{"formula": "tetragonal PbTiO3", "case": "under 5 GPa", "xc": "PET-OMAD-S (machine-learned potential)", "remark": "without LO-TO splitting", "highest Γ-point phonon frequency [1/cm]": 589, "observed": "PbTiO3 (tetragonal perovskite, P4mm) at ambient pressure: highest zone-centre phonon 626.8 cm⁻¹ (ceramic, 300 K, unpolarised Raman)"}